Q: What does HSE give for NaLiSe2 (space group P-6m2)?
A: The V/N is 23 Å^3/atom.

Task: estimate the r2SCAN+SOC result for monoclinic CdInGaSe₂Te₂ (space group C2, No. 5) (+2.4% axial strain in the [001] direction).
Answer: V/N 32 Å^3/atom

Task: estimate the r²SCAN result for tetragonal Cu₂La₂Sb₂N (space group I4/mmm, No. 139).
Answer: V/N 23 Å^3/atom

Q: What does HSE06+D3(BJ) give for rhombohedral ZrSHCl (space group R3m, No. 160)?
A: The V/N is 16 Å^3/atom.

Q: What does MACE-MPA-0 (machine-learned potential) give for orthorhombic barium gallium oxide (Ba₂Ga₂O₅) (space group Imma, No. 74)?
A: The V/N is 15 Å^3/atom.

Q: What does SevenNet-l3i5 (machine-learned potential) give for tetragonal Cr-Rh-Sn compound CrRh₂Sn (space group I4/mmm, No. 139)?
A: The V/N is 15 Å^3/atom.

Q: What does DFT-LDA give for cubic Be₄SeO₇ (space group F4̄3m, No. 216)?
A: The V/N is 8 Å^3/atom.

Experimentally, ScPd (Pm-3m) has a volume of 17.69 Å³/atom (diffraction).
Task: estimate the GGA-PBEsol result for B2 ScPd.
Answer: V/N 17 Å^3/atom

Measurements on SnNb2O6 (C2/c) find a volume of 12.87 Å³/atom (diffraction).
Task: estimate the r2SCAN+D3(BJ) result for foordite (SnNb₂O₆).
Answer: V/N 13 Å^3/atom

Q: What does PET-OMAD-S (machine-learned potential) give for tetragonal La-Pt-In compound LaPtIn₃ (space group I4mm, No. 107) (remark: doubtful: it relaxed to a cell whose proportions differ from the given one's by over 8%)?
A: The V/N is 24 Å^3/atom.

Task: estimate the PET-OMat-S (machine-learned potential) result for cubic antiperovskite Mn₃InN.
Answer: V/N 12 Å^3/atom

Q: What does HSE give for SrCa2Ga (space group P4/mmm)?
A: The V/N is 37 Å^3/atom.

Q: What does GGA-PBEsol give for rhombohedral cesium osmium fluoride (CsOsF₆) (space group R3̄, No. 148) (+3% axial strain in the [11̄00] direction) (remark: doubtful: two programs disagree under PBEsol)?
A: The V/N is 19 Å^3/atom.

Task: estimate the PET-MAD-S 1.6 (machine-learned potential) result for tetragonal barium yttrium fluoride (BaYF₅) (space group P4/mmm, No. 123).
Answer: V/N 14 Å^3/atom

Q: What does SevenNet-0 (machine-learned potential) give for trigonal barium hafnium zirconium oxide (Ba₃Hf₂ZrO₉) (space group P3̄m1, No. 164)?
A: The V/N is 15 Å^3/atom.

Q: What does GAM give for hexagonal Ag-Al compound Ag₃Al (space group P6̄m2, No. 187)?
A: The V/N is 18 Å^3/atom.

Task: estimate the MACE-MPA-0 (machine-learned potential) result for tetragonal Zr-Ru-Ir-In compound ZrRuIrIn (space group I4̄m2, No. 119).
Answer: V/N 17 Å^3/atom

Task: estimate the AM05 result for rhombohedral gold aluminum sulfide (AuAlS₂) (space group R3̄m, No. 166).
Answer: V/N 19 Å^3/atom

Task: estimate the PET-OMat-S (machine-learned potential) result for AuBiS2 (space group R-3m) (+0.75% biaxial strain in the (0001) plane).
Answer: V/N 30 Å^3/atom

Q: What does GGA-PBEsol give for tetragonal zirconium titanium platinum silicide (ZrTiPt₂Si₂) (space group P4̄m2, No. 115) ((001)-plane biaxial strain: -3%)?
A: The V/N is 17 Å^3/atom.

As measured, unstrained InBi (P4/nmm) has a volume of 29.88 Å³/atom (diffraction).
Task: estimate the rev-vdW-DF2 result for InBi (space group P4/nmm) (+1.6% biaxial strain in the (001) plane).
Answer: V/N 32 Å^3/atom

Q: What does PET-MAD-S 1.6 (machine-learned potential) give for tetragonal InGa₂AsSb₂ (space group I4̄m2, No. 119)?
A: The V/N is 29 Å^3/atom.

In experiments on Ti3Au (Pm-3n), the volume is 16.54 Å³/atom (diffraction).
Q: What does LAK give for A15 Ti₃Au?
A: The V/N is 17 Å^3/atom.

Task: estimate the HSE12s result for NbRuSi2 (space group P4/nmm).
Answer: V/N 15 Å^3/atom